DFT results

Aurivillius-phase Nb2Bi2SrO9 [Cmc21] / r2SCANh / E_f -2.5 eV/atom
fluorite CeO2 / DFT (PBEsol) / frequency of the highest optical mode at Γ with LO–TO splitting 531 cm⁻¹ / ω_LO(q → 0) 531 cm⁻¹; vs observed: zone-centre LO phonon = 585 cm⁻¹ (fluorite)
CuAlTe2 [I-42d], on the r2SCAN+rVV10 structure / DD-r2SCANH with spin-orbit coupling / calculated electronic band gap 2.2 eV; vs observed: band gap = 2.06 eV
delta′-Al3Li [Pm-3m] / r2SCAN meta-GGA / C33 147 GPa / C44 45.6 GPa / C66 45.6 GPa
YbNaS2 [R-3m] / r2SCAN+rVV10 / site-resolved spin magnetic moment of Yb 0.77 μ_B
Ga2Na2GeS6 [Fdd2] / r2SCAN meta-GGA / a-axis length 12.588 Å / b lattice parameter 22.667 Å / c-axis length 7.322 Å; vs observed: a = 12.405, b = 22.73, c = 7.274 Å (single crystal, 293 K, single-crystal X-ray diffraction, on the paper's own axes)
hexagonal Ti5Si3 / r2SCAN+D4 / V/N 15 Å^3/atom; vs observed: volume = 15.57 Å³/atom (diffraction)
vacancy-ordered double perovskite Rb2TeBr6 [Fm-3m] / HSE06, corrected for spin-orbit coupling / calculated direct gap E_g^dir 2.80 eV